ordered Si0.5Ge0.5 [P-6m2, hexagonal], uniaxially strained by +1.6% along [11-20], zero transverse strain
functional: HSEsol
calculated minimum direct energy gap: 0.580 eV

HgZnSSe [P3m1, trigonal]
functional: LDA (VWN)
remark: doubtful: the gap is so narrow that the bands may be crossed or inverted
calculated minimum direct energy gap: 0.036 eV

cubic ZrO2, under an applied pressure of 2.5 GPa
functional: HSE06@PBE
calculated minimum direct energy gap: 5.647 eV
measured: ZrO2 (monoclinic, P21/c) at ambient pressure: smallest direct gap 5.3 eV (electron energy loss spectroscopy)

ordered Sn0.125Si0.875 [I-42m, tetragonal], at the lattice parameters of GeSi7
functional: r2SCAN meta-GGA
calculated minimum direct energy gap: 0.714 eV

TlAlSSe [R3m], +2.25% biaxial strain in the (0001) plane, other dimensions held
functional: r2SCAN meta-GGA
calculated minimum direct energy gap: 1.627 eV

BSb [F-43m, cubic]
functional: GW (G0W0 from PBE)
calculated minimum direct energy gap: 3.492 eV

CsI [Fm-3m, cubic], +1.5% (001) biaxial strain
functional: HSE06 hybrid DFT
calculated minimum direct energy gap: 4.942 eV
measured: unstrained CsI (Pm-3m): band gap 6.4 eV

BiSBr, ultrathin sheet, under an in-plane biaxial strain of -0.75%
functional: DFT (PBE)
calculated minimum direct energy gap: 1.955 eV

ordered Sn0.5Ge0.5O2, ultrathin sheet
functional: HSE06 hybrid DFT
calculated minimum direct energy gap: 4.865 eV

ordered In0.5Al0.5Sb [P3m1, trigonal], [11-20] axis strained uniaxially by +0.75%
functional: DFT-LDA
remark: doubtful: the gap is so narrow that the bands may be crossed or inverted
calculated minimum direct energy gap: 0.140 eV

InSbTe3 [Cc, monoclinic]
functional: HSE06@PBE
calculated minimum direct energy gap: 1.141 eV

La2O2Se [P-3m1, trigonal]
functional: DFT (PBEsol)
calculated minimum direct energy gap: 2.487 eV

Ta2Pb3O8 [C2, monoclinic]
functional: HSE06 hybrid DFT
calculated minimum direct energy gap: 4.315 eV

B2NAs [P-4m2, tetragonal], -0.5% (110) biaxial strain
functional: r2SCAN meta-GGA
remark: doubtful: the gap is so narrow that the bands may be crossed or inverted
calculated minimum direct energy gap: 0.103 eV

1:2 ordered perovskite Nb2MgBa3O9
functional: BLYP
calculated minimum direct energy gap: 2.801 eV

anatase HfO2
functional: r2SCAN meta-GGA
calculated minimum direct energy gap: 5.274 eV
measured: HfO2 (phase not stated): smallest direct gap 5.9 eV

MoS2, ultrathin sheet, uniaxial Δa/a0 = -0.5%, with a the shortest lattice vector
functional: PBE0@PBE
calculated minimum direct energy gap: 2.860 eV

Cu7InO4 [P2/m, monoclinic], (100)-plane biaxial strain: +3%, cell clamped out of plane
functional: PBE0
calculated minimum direct energy gap: 2.478 eV

WMoO6 [Pmm2], at 20 GPa
functional: r2SCAN meta-GGA
calculated minimum direct energy gap: 0.833 eV

LiNaClI [R3m, rhombohedral], under an applied pressure of 2 GPa
functional: DFT-LDA
calculated minimum direct energy gap: 3.162 eV

ordered Ge0.75Si0.25 [P-3m1, trigonal], [0001] axis strained uniaxially by -0.8%
functional: HSE06 hybrid DFT
calculated minimum direct energy gap: 0.766 eV

ordered Mg0.5Zn0.5O [R3m, rhombohedral], (0001)-plane biaxial strain: +1.6%, cell clamped out of plane
functional: DFT (PBE)
calculated minimum direct energy gap: 1.555 eV
measured: Mg0.5Zn0.5O (alloy, P63mc): band gap 4.5 eV (film)

Ge4STe3 [Pm], +2.25% biaxial strain in the (001) plane, other dimensions held
functional: HSE06@PBE
calculated minimum direct energy gap: 0.833 eV

Al4GaP4As [R3m, rhombohedral], under an applied pressure of 8 GPa
functional: DFT (PBEsol)
calculated minimum direct energy gap: 2.083 eV

rocksalt GaN
functional: RPBE
calculated minimum direct energy gap: 3.145 eV
measured: GaN (wurtzite, P63mc): band gap 3.4 eV (at Γ)

SnTiMg2O6 [R3, rhombohedral], -1.2% (10-10) biaxial strain
functional: LDA+U
calculated minimum direct energy gap: 3.308 eV

ordered GaSe0.5S0.5 [P-3m1, trigonal]
functional: HSE06@PBE
calculated minimum direct energy gap: 2.014 eV

SnTiPb2O6 [P4/mmm, tetragonal], under an applied pressure of 9 GPa
functional: HSEsol
calculated minimum direct energy gap: 2.993 eV

VNbO5 [Cm, monoclinic], -1.5% (001) biaxial strain
functional: rev-vdW-DF2
calculated minimum direct energy gap: 2.020 eV

KScTi2O6 [Amm2]
functional: DFT (PBEsol)
calculated minimum direct energy gap: 3.121 eV

6H-SiC, initialized in the P63mc phase
functional: PBE+D3(BJ)
calculated minimum direct energy gap: 3.184 eV
measured: SiC (cubic, F-43m): smallest direct gap 6.0 eV (300 K)

ordered Zr0.75Hf0.25O2 [P-4m2, tetragonal], +0.75% (001) biaxial strain
functional: GW (G0W0 from PBE)
calculated minimum direct energy gap: 5.633 eV